Calculated properties

Cu3Cd (Pmmm) by GGA-PBE → density of states within about 0.2 eV of the Fermi level 0.291 states/eV per atom, mean Fermi velocity 10.88 10⁵ m/s
antifluorite rubidium telluride by PBE0@PBE → theoretical band gap 3.31 eV [measured: Rb2Te (phase not stated): band gap = 3.3 eV]
TaRu2Al (P4/mmm), +5.4% shear strain between [100] and [001] by PET-OMat-S (machine-learned potential) → lowest optical phonon at the zone centre (negative if imaginary) 124.5 cm⁻¹
ordered Ge0.75Si0.25 (R3m), +1.2% shear strain between [0001] and [11-20] by Tersoff (force field) (remark: without LO-TO splitting) → highest zone-center phonon 429 cm-1
MgHg (R-3m) by GGA-PBEsol (remark: doubtful) → lattice constant c 13.49 Å
Ir2Au2Ga3Al3 (Pm) by PET-MAD-S 1.6 (machine-learned potential) (remark: without LO-TO splitting) → highest zone-center phonon 350 cm-1
ZrTaS2Te2, two-dimensional structure by GGA-PBE → work function 4.77 eV
In2ScGaO6 (P-6m2) by r2SCAN meta-GGA (remark: without LO-TO splitting) → highest zone-center phonon 669 cm-1
ordered Sn0.75Si0.25O2 (Immm), +2.25% biaxial strain in the (001) plane, other dimensions held by GGA-PBE → energy relative to the unstrained cell 17.15 meV/atom, mean in-plane stress, positive in tension 9.835 GPa
SrCaHg4Bi4 (P2/m) by GGA-PBEsol (remark: doubtful) → density of states within about 0.2 eV of the Fermi level 0.359 states/eV per atom
CoFe (R-3m), at 7.5 GPa by MEAM (force field) → volume 11.1 Å³/atom [measured: CoFe (Pm-3m) at ambient pressure: volume = 11.66 Å³/atom (diffraction)]
ZrMo2O8 (P-3m1), +1.5% biaxial strain in the (0001) plane by PET-OMat-S+D3(BJ) (machine-learned potential) → volume 16.2 Å³/atom [measured: unstrained ZrMo2O8 (C2/c): volume = 13.00 Å³/atom (diffraction)]
zinc-blende ZnSe by HSE06@PBE → theoretical smallest direct gap 2.559 eV [measured: band gap = 2.7 eV (zincblende, 298 K)]
manganese(II) sulfide (Fm-3m) by GGA-PBE → volume 16.4 Å³/atom [measured: MnS (F-43m): volume = 21.95 Å³/atom (diffraction)]
Re4Se5Te3 (P3m1) by PBE+D3(BJ) (remark: doubtful) → magnetic moment 0.03 μB/atom
NbOBr3 (C2/m) by r²SCAN+D3(BJ) → electron effective mass 2.07 m_e
cesium silver antimony iodide (Fm-3m) by PET-MAD-S 1.6+D3(BJ) (machine-learned potential) → volume 42.1 Å³/atom
CsCl-type ScRu by GGA-PBE → elastic constant C44 43.98 GPa, Poisson's ratio (Hill average) 0.335, longitudinal speed of sound in a polycrystal 5.436 km/s, transverse speed of sound in a polycrystal 2.709 km/s, elastic Debye temperature 354.8 K
zinc-blende boron phosphide, -3% biaxial strain in the (001) plane by DFT-LDA → energy relative to the unstrained cell 27.23 meV/atom, mean in-plane stress, positive in tension -13.46 GPa
ordered AlTe0.5Se0.5 (R3m), on the lattice of Ga2TeSe by HSEsol → theoretical smallest direct gap 1.550 eV
TaNb2N3 (P21/m) by GGA-PBEsol → volume 10.5 Å³/atom
FeVO4 (Cmcm) by GGA-PBE → magnetic moment 0.83 μB/atom
rutile TiO2 (P42/mnm), +1.5% biaxial strain in the (001) plane by DFT-LDA (remark: doubtful) → electron effective mass 0.78 m_e [measured: unstrained TiO2 (anatase, I41/amd): electron mass = 1 m_e (smallest effective mass, slightly oxygen-deficient)]
Ge3Hf3N8 (P-6) by GGA-PBE (remark: doubtful) → formation energy -0.63 eV/atom
InGaBiI (P6_3mc) by PBE+D3(BJ) → formation energy -0.13 eV/atom
K2ZnF2Cl2 (I4/mmm) by GGA-PBEsol → density 2.663 g/cm³, mean distance to the nearest neighbour 2.242 Å, lattice constant a 5.011 Å, lattice constant c 12.54 Å, mean distance from the Zn site to its 2 nearest neighbours 1.921 Å
BaAl2SnO6 (R32), at 5 GPa by GGA-PBEsol → lattice constant a 5.307 Å, lattice constant c 13.21 Å, density 6.276 g/cm³, mean distance to the nearest neighbour 1.985 Å, shortest distance from O to its first shell of neighbours 1.843 Å, longest distance from O to its first shell of neighbours 2.056 Å
SrTi2HfO6 (R32) by SevenNet-l3i5 (machine-learned potential) (remark: without LO-TO splitting) → highest zone-center phonon 550 cm-1
KRbCd2O3 (R-3m), at 3 GPa by GGA-PBE → lattice constant a 6.534 Å, lattice constant c 13.49 Å, density 3.969 g/cm³, mean distance to the nearest neighbour 2.364 Å
rorisite (CaFCl) (P4/nmm) by SCAN → volume 17.0 Å³/atom [measured: volume = 17.23 Å³/atom (diffraction)]
dicobalt germanide (Pnma), -1.5% uniaxial strain along [100] by PET-OMat-S (machine-learned potential) → volume 11.5 Å³/atom
GaAlO3 (Cm), +2.25% biaxial strain in the (001) plane by GGA-PBEsol → energy relative to the unstrained cell 10.67 meV/atom, mean in-plane stress, positive in tension 7.836 GPa